compound, symmetry, system, theory, remark, result, expt.
TiBrCl, P4/nmm, -, SevenNet-l3i5 (machine-learned potential), -, lowest ω_opt(Γ) (< 0 if imaginary) -90.28 cm^-1, -
KLi2PS4, I-42m, -, LDA, -, lowest ω_opt(Γ) (< 0 if imaginary) 76.35 cm^-1, -
PtS2, -, sheet, PET-OMAD-S+D3(BJ) (machine-learned potential), -, lowest ω_opt(Γ) (< 0 if imaginary) 301.7 cm^-1, -
Al2NP, P3m1, at 10 GPa, PBE+D3, -, lowest ω_opt(Γ) (< 0 if imaginary) 141.4 cm^-1, -
tungsten trioxide, Pm-3m, uniaxial [110] strain of -2%, MACE-MPA-0 (machine-learned potential), -, lowest ω_opt(Γ) (< 0 if imaginary) -110.9 cm^-1, -
CuAl5S8 thiospinel, -, -, PBE+D4, -, lowest ω_opt(Γ) (< 0 if imaginary) 123.6 cm^-1, -
CdO, F-43m, -1% biaxial strain in the (110) plane, LDA, -, lowest ω_opt(Γ) (< 0 if imaginary) 353.3 cm^-1, -
nickel chloride, -, "2D sheet, isotropic in-plane strain of -1.2%", GGA-PBEsol, -, lowest ω_opt(Γ) (< 0 if imaginary) 175.4 cm^-1, -
hexagonal sodium antimonide, -, "uniaxial [1-100] strain of +3%, laterally clamped", GGA-PBEsol, -, lowest ω_opt(Γ) (< 0 if imaginary) 41.52 cm^-1, -
lithium gallate, I4_1/amd, -, GGA-PBEsol, -, lowest ω_opt(Γ) (< 0 if imaginary) 173.8 cm^-1; one-third of the trace of the high-frequency dielectric tensor 4.010; polarization-averaged long-wavelength refractive index 2.002; Δn (ne − no) -0.004, "LiGaO2 (Pna21): electronic permittivity = 3.03 (along a, by spectroscopic ellipsometry), refractive index = 1.7791 (single crystal, at 500 nm, greatest principal value)"
ZrSiS, P4/nmm, +1.6% biaxial strain in the (110) plane, PW91, -, lowest ω_opt(Γ) (< 0 if imaginary) 124.3 cm^-1, -
ordered Mg0.5Hg0.5Se, R3m, (0001)-plane biaxial strain: -0.8%, MACE-MPA-0 (machine-learned potential), -, lowest ω_opt(Γ) (< 0 if imaginary) 36.01 cm^-1, -
BeSc2P2Te, P-6m2, -, r²SCAN, -, lowest ω_opt(Γ) (< 0 if imaginary) 64.52 cm^-1, -
rock-salt lithium iodide, -, (001)-plane biaxial strain: -3%, LDA, -, lowest ω_opt(Γ) (< 0 if imaginary) 113.0 cm^-1; one-third of the trace of the high-frequency dielectric tensor 4.623; polarization-averaged long-wavelength refractive index 2.150; Δn (ne − no) 0.014, "unstrained LiI (Fm-3m): electronic permittivity = 3.8 (tabulated), refractive index = 1.955 (at 589 nm, 298 K)"
AlB3N2Sb2, R3m, -, MACE-MPA-0 (machine-learned potential), doubtful: it relaxed to a cell whose proportions differ from the given one's by over 8%, lowest ω_opt(Γ) (< 0 if imaginary) -259.3 cm^-1, -
InGaAl2N4, I-4, at 10 GPa, GGA-PBEsol, -, lowest ω_opt(Γ) (< 0 if imaginary) 175.1 cm^-1; one-third of the trace of the high-frequency dielectric tensor 5.500, -
rutile tin dioxide, -, (110)-plane biaxial strain: -1.2%, SevenNet-l3i5 (machine-learned potential), -, lowest ω_opt(Γ) (< 0 if imaginary) 96.74 cm^-1, -
TiSiC2, P3m1, -, r²SCAN, -, lowest ω_opt(Γ) (< 0 if imaginary) 99.86 cm^-1, -
ordered Si0.5Ge0.5, P-3m1, -, GFN1-xTB (tight binding), -, lowest ω_opt(Γ) (< 0 if imaginary) 47.76 cm^-1, -
MoAg, Cmmm, -1% uniaxial strain along [001], GGA-PBE, -, lowest ω_opt(Γ) (< 0 if imaginary) 70.36 cm^-1, -
tungsten disulfide, P6_3/mmc, uniaxial [1-100] strain of -0.75%, PBE+D3(BJ), -, lowest ω_opt(Γ) (< 0 if imaginary) 30.11 cm^-1; one-third of the trace of the high-frequency dielectric tensor 11.59; polarization-averaged long-wavelength refractive index 3.404, "unstrained WS2 (3R, R3m): electronic permittivity = 6.8 (along c, 77 K, derived from reflectance at 0.83 um, liquid-nitrogen temperature); unstrained WS2 (layered, uniaxial, P63/mmc): refractive index = 2.44 (at 1550 nm, along c, spectroscopic ellipsometry)"
PbCdSeTe, R3m, -, MACE-MPA-0 (machine-learned potential), -, lowest ω_opt(Γ) (< 0 if imaginary) 46.49 cm^-1, -
AgCd2InSe4, Cm, -, MACE-MPA-0 (machine-learned potential), -, lowest ω_opt(Γ) (< 0 if imaginary) 26.36 cm^-1, -
hexagonal-diamond germanium, -, (10-10)-plane biaxial strain: -1.6%, GGA-PBEsol, "doubtful: the k-mesh, or the interpolation on it, may be too coarse", lowest ω_opt(Γ) (< 0 if imaginary) 44.07 cm^-1, -
WSSe, P-6m2, -, GFN1-xTB (tight binding), -, lowest ω_opt(Γ) (< 0 if imaginary) 23.45 cm^-1, -
VNbN2, P6_3/mmc, -, PET-OMat-S (machine-learned potential), -, lowest ω_opt(Γ) (< 0 if imaginary) 126.0 cm^-1, -
ordered MoS0.5SeTe0.5, P3m1, (0001)-plane biaxial strain: +0.5%, MACE-MPA-0+D3(BJ) (machine-learned potential), -, lowest ω_opt(Γ) (< 0 if imaginary) 17.91 cm^-1, -
AuAg2In, P3m1, -, PET-OMat-S (machine-learned potential), -, lowest ω_opt(Γ) (< 0 if imaginary) 47.73 cm^-1, -
ordered In0.5Al0.5Sb, P-4m2, "-2.25% biaxial strain parallel to (001), zero out-of-plane strain", GGA-PBE, doubtful, lowest ω_opt(Γ) (< 0 if imaginary) 42.12 cm^-1, -
MnGeO3, R3c, -, rigid-ion Morse (force field), doubtful, lowest ω_opt(Γ) (< 0 if imaginary) 10.28 cm^-1, -
PbHgSeTe, R3m, -, GGA-PBEsol, -, lowest ω_opt(Γ) (< 0 if imaginary) 53.07 cm^-1, -
AlBAs2, P-4m2, -, GGA-PBEsol, -, lowest ω_opt(Γ) (< 0 if imaginary) 116.2 cm^-1, -